DFT results

C1b AuMnSn
functional: BLYP
electronic density of states near the Fermi level (within about 0.4 eV): 0.296 states/eV per atom
DOS spin polarization near EF: 36.60 %
largest on-site spin moment: 3.886 Bohr magnetons
experiment: ordered moment 3.8 μB (for Mn)

rutile-type ruthenium dioxide, neutral missing O atom, 24-site supercell
functional: r2SCAN
electronic density of states near the Fermi level (within about 0.4 eV): 0.613 states/eV per atom

Rb3As5O9 in P31m, neutral Rb vacancy, 34-atom cell
functional: TPSS
total spin moment per cell: 1 Bohr magnetons
largest on-site spin moment: 0.095 Bohr magnetons

GeN2OSi in Cm, no. 8
functional: HSE06@PBE
calculated bandgap energy: 4.93 eV

Be3CdS3Se in R3m, (11-20) surface, 9.0 Å film
functional: PBEsol
specific surface energy: 0.24 J m-2

2H-molybdenum diselenide, Sb-on-Mo substitution, site fraction 1/8
functional: rev-vdW-DF2
substitution energy: 4.60 eV

GeS2Sn in Pmn2_1, no. 31
functional: r2SCAN
calculated largest energy gap near the Fermi level: 0.982 eV
calculated electronic gap between occupied and empty levels: 0.982 eV

C3Ge3Si4Sn2 in P3m1, no. 156, In-on-Sn substitution (4-fold site), site fraction 1/6
functional: r2SCAN
lattice constant a: 3.641 Å
unit cell dimension c: 18.25 Å
⟨dNN⟩ (dopant site, 4-fold coordination): 2.278 Å
per-atom volume change ΔV/V0: -0.435 %

rhombohedral antimony selenide, two-dimensional structure, 2-layer
functional: SevenNet-l3i5+D3(BJ) (machine-learned potential)
cleavage energy Ecl: 0.45 J m-2

CuP3Si2 (11-20) surface in P3m1, no. 156, thickness t = 3.7 Å
functional: PBE
IP: 5.36 eV

AlIn2SSe2, two-dimensional structure
functional: PBE
formation enthalpy: -0.60 eV per atom

tetragonal zirconia (100) surface, thickness t = 5.4 Å
functional: r2SCAN
electron affinity: 2.05 eV
experiment: ZrO2 (phase not stated): electron affinity 2.5 eV

BaSi (barium monosilicide) in Cmcm, no. 63, (100) face, thickness t = 12.3 Å
functional: r2SCAN
electronic density of states near the Fermi level (within about 0.2 eV): 0.561 states/eV per atom

Rb2PtS2 in Immm, Au substituting for Pt, 25% Au
functional: PBE
total spin moment per cell: 0.999 Bohr magnetons
largest on-site spin moment: 0.264 Bohr magnetons

InN5Sc4 in I4/mmm, no. 139
functional: HSE03
calculated bandgap energy: 1.06 eV

S3Sb4Te3, neutral missing S atom (3-fold site) in a sheet, 20-atom supercell, referenced to the pure elements
functional: PBE
E_form: 1.01 eV